Q: What does DFT (LDA) give for Nb3Sn (niobium-tin) (Pm-3m, No. 221) (remark: doubtful: it includes the strain energy of another functional's geometry)?
A: The heat of formation is -0.11 eV per atom.
Experimentally, NbSn0.3333 (alloy, Pm-3n) has a formation enthalpy of -21.59 kJ/mol (298 K, Knudsen effusion mass spectrometry at high temperature).

Task: estimate the LAK result for AlCuNiW (P4mm, No. 99) (remark: doubtful: it includes the strain energy of another functional's geometry).
Answer: heat of formation -0.05 eV per atom

Q: What does MACE-MPA-0 (machine-learned potential) give for Sn2Pd3Ag3 (Pm, No. 6) (remark: doubtful: it relaxed to a cell whose proportions differ from the given one's by over 8%)?
A: The heat of formation is -0.29 eV per atom.

Task: estimate the DFT (r2SCAN) result for Zn2SbBr (R-3m).
Answer: heat of formation -0.21 eV per atom

Q: What does MS2 give for SnCa2PI3 (P4/mmm, No. 123)?
A: The heat of formation is -1.11 eV per atom.

Q: What does DFT (LDA) give for Mn3TlTe3 (P63/m)?
A: The heat of formation is -0.10 eV per atom.

Q: What does DFT-PBE give for CrLaGe3 (P63/mmc, No. 194)?
A: The heat of formation is -0.45 eV per atom.

Task: estimate the DFT (r2SCAN) result for AlSb (aluminum antimonide) (F-43m, No. 216).
Answer: heat of formation -0.26 eV per atom
In experiments on it, the formation enthalpy is -50.2 kJ/mol (cubic, 298 K).

Task: estimate the DFT-PBE result for ordered SrHf0.5Zr0.5O3 (P4/mmm, No. 123).
Answer: heat of formation -3.27 eV per atom

Task: estimate the DFT-PBE result for AlNdGe (I41md, No. 109).
Answer: heat of formation -0.65 eV per atom

Task: estimate the rev-vdW-DF2 result for Bi2Ru (Pnnm, No. 58).
Answer: heat of formation 0.21 eV per atom

Task: estimate the DFT-PBEsol result for GeBiSbTe4 (C2/m, No. 12).
Answer: heat of formation -0.02 eV per atom

Task: estimate the DFT-PBEsol result for Mn4TaSc (P-6m2, No. 187).
Answer: heat of formation -0.22 eV per atom

Task: estimate the DFT-PBEsol result for VTaN2 (Pmm2, No. 25).
Answer: heat of formation -1.32 eV per atom

Q: What does PET-OMAD-S (machine-learned potential) give for AlIn5N6 (Cm, No. 8)?
A: The heat of formation is -0.23 eV per atom.

Q: What does MACE-MPA-0 (machine-learned potential) give for MoCrN2 (P-3m1, No. 164) (ordered P-3m1 structure with 12% unlike-atom pairs)?
A: The heat of formation is -0.43 eV per atom.

Task: estimate the DFT-PBEsol result for L12 Ag3Au (Pm-3m, No. 221).
Answer: heat of formation -0.04 eV per atom

Q: What does PBE+rVV10L give for In3SbSe3Te3 (Pm, No. 6) (remark: doubtful: it includes the strain energy of another functional's geometry)?
A: The heat of formation is -0.30 eV per atom.

Task: estimate the DFT (r2SCAN) result for AlGa5As5Sb (P3m1, No. 156).
Answer: heat of formation -0.41 eV per atom

Q: What does MACE-MPA-0 (machine-learned potential) give for GaTbAs (P-6m2, No. 187)?
A: The heat of formation is -0.69 eV per atom.

Task: estimate the PET-OMat-S (machine-learned potential) result for a sheet of V2S2SeTe.
Answer: heat of formation -0.70 eV per atom

Q: What does DFT-PBEsol give for MoReTa2P4 (P3m1, No. 156)?
A: The heat of formation is -0.73 eV per atom.

Task: estimate the PBE+U result for Li2Mn3GaO6 (C2).
Answer: heat of formation -2.12 eV per atom

Q: What does DFT (LDA) give for Al4Sb3P (P-43m) (remark: doubtful: it includes the strain energy of another functional's geometry)?
A: The heat of formation is -0.22 eV per atom.